Computed values

HSE06@PBE predicts that monoclinic AlB3N4 (Pm) (+2% [100] uniaxial strain) has a computed band gap of 4.41 eV.
PET-OMat-S (machine-learned potential) predicts that hexagonal Ga2InN3 (P6_3mc) has an energy of formation of -0.27 eV per atom.
r2SCAN predicts that monoclinic TaSbO5 (P2/m) (+2.4% (001) biaxial strain) has a computed band gap of 0.63 eV.
optB88-vdW gives TaMo3As4 (P-6m2) a density of states within about 0.2 eV of the Fermi level of 0.423 states/eV per atom.
WC gives monoclinic Hf3Si3N8 (Pm) (remark: doubtful) a hole mass (harmonic mean over directions) of 1.462 m_e.
PBEsol gives rhombohedral TiCo2PbO6 (R3) an energy of formation of -1.57 eV per atom.
PBE predicts that tetragonal TaKO2S (P4/mmm) (at 20 GPa) has a volume of 14.4 Å³ per atom.
EAM (force field) predicts that orthorhombic Cu4Au3 (Imm2) (-1% (001) biaxial strain) (remark: doubtful: it relaxed to a cell whose proportions differ from the given one's by over 8%) has an energy relative to the unstrained cell of 1.580 meV/atom and a mean in-plane stress, positive in tension of -1.822 GPa.
r2SCAN predicts that tetragonal ordered Nb0.5Ta0.5Si (P4/mmm) (fixed HfTaSi2 cell) has a mean distance to the nearest neighbour of 2.609 Å and a mean distance from the Nb site to its 6 nearest neighbours of 2.614 Å.
PET-OMat-S (machine-learned potential) gives chalcopyrite CdGeAs2 (remark: without LO-TO splitting) a top optical phonon of 246 cm⁻¹. Experimentally, it has a highest zone-centre phonon of 274 cm⁻¹ (at room temperature, by Raman scattering, on a slice of an ingot).
MACE-MPA-0 (machine-learned potential) predicts that chalcopyrite AgGaSe2 (I-42d) has a lowest optical phonon at the zone centre (negative if imaginary) of 26.84 cm⁻¹.
PBEsol gives SrLaCuO4 (I4mm) (-3% biaxial strain in the (001) plane) a volume of 12.6 Å³ per atom.
PBE+D3(BJ) gives trigonal ordered Mg0.25Cd0.75S0.5Se0.5 (P3m1) (remark: doubtful: it includes the strain energy of another functional's geometry) an energy of formation of -0.80 eV per atom.
PET-OMat-S+D3(BJ) (machine-learned potential) predicts that tetragonal CaLiSb (P4/nmm) (+3% (001) biaxial strain) has a volume of 24.4 Å³ per atom.
PBE predicts that trigonal ordered CuS0.5Se0.5 (P3m1) (-0.75% [0001] uniaxial strain) has a lattice constant a of 3.893 Å, a lattice constant c of 17.00 Å, a density of 5.317 g/cm³, a mean distance to the nearest neighbour of 2.307 Å, a shortest distance from S to its first shell of neighbours of 2.253 Å and a longest distance from S to its first shell of neighbours of 2.371 Å.
PBE predicts that tetragonal ScSi2NbO8 (I-4m2) has an elastic constant C13 of 142.5 GPa, an elastic constant C33 of 446.8 GPa, an elastic constant C44 of 99.47 GPa, a Poisson's ratio (Hill average) of 0.291, a longitudinal speed of sound in a polycrystal of 9.031 km/s and a transverse speed of sound in a polycrystal of 4.901 km/s.
r2SCAN+rVV10 gives tetragonal BiPt2 (P4/nmm) (+1% (100) biaxial strain, out-of-plane dimension fixed) a density of states within about 0.2 eV of the Fermi level of 0.466 states/eV per atom.
PBEsol gives VMo2NbO8 (Pmmm) (at 3 GPa) (remark: doubtful) a volume of 10.6 Å³ per atom.
PBEsol gives KLaHfTiO6 (Pmm2) (+1.2% biaxial strain in the (100) plane) a mean electron mass of 1.26 electron masses.
HSE06 predicts that trigonal ZrSiO4 (P-3m1) has a computed band gap of 5.33 eV. Experimentally, ZrSiO4 (phase not stated) has a band gap of 6.5 eV (approximate).
r2SCAN gives trigonal SnLi2F6 (P-31m) (+1% uniaxial deformation along [11-20], cell otherwise fixed) (remark: without LO-TO splitting) a top optical phonon of 569 cm⁻¹.
r2SCAN gives tetragonal Ga2NP (P-4m2) a lowest optical phonon at the zone centre (negative if imaginary) of 128.1 cm⁻¹.
PBE+D3(BJ) predicts that TaW2PtSe8 (P-6m2) has a density of states within about 0.4 eV of the Fermi level of 0.405 states/eV per atom.
HSE06 predicts that monoclinic CuSbBr4 (P2/m) has a computed band gap of 1.29 eV.
PBE predicts that monoclinic TaTi7SiC3 (Cm) (+4.5% [001]/[010] shear strain) has a density of states within about 0.4 eV of the Fermi level of 0.713 states/eV per atom, an energy relative to the unstrained cell of 1.481 meV/atom and a shear stress of 0.663 GPa.
PBE predicts that hexagonal WTaC2 (P-6m2) has a density of states within about 0.2 eV of the Fermi level of 0.390 states/eV per atom and a mean Fermi velocity of 6.416 10⁵ m/s.
PBE predicts that hexagonal ordered Ta0.5Nb0.5C (P-6m2) (+2% [11-20] uniaxial strain) has a density of states within about 0.2 eV of the Fermi level of 0.443 states/eV per atom, a mean Fermi velocity of 5.957 10⁵ m/s and a uniaxial stress, positive in tension of 1.229 GPa.
LDA gives trigonal ordered ZnSe0.5Te0.5 (P3m1) (+2% [0001] uniaxial strain) (remark: without LO-TO splitting) a top optical phonon of 213 cm⁻¹.
revPBE+D3(BJ) gives demicheleite-(Br) (BiSBr) (Pnma) a computed smallest direct gap of 2.038 eV. In experiments on BiSBr (Pnma), the smallest direct gap is 2.25 eV (nanostructure, optical absorption).
PBE predicts that α-quartz SiO2 (P3_121) (-1% (0001) biaxial strain) has a computed band gap of 5.66 eV. In experiments on unstrained SiO2 (quartz, P3121), the band gap is 9.0 eV (approximate).
PET-OMat-S (machine-learned potential) gives a free-standing 2D crystal of MoO3 (biaxially strained in plane by -2%) an energy relative to the unstrained cell of 7.159 meV/atom and a mean in-plane stress, positive in tension of -3.379 N/m.
PET-OMAD-S (machine-learned potential) predicts that Ba2ZrS4 (I4/mmm) (+1% biaxial strain in the (001) plane) (remark: without LO-TO splitting) has a top optical phonon of 343 cm⁻¹.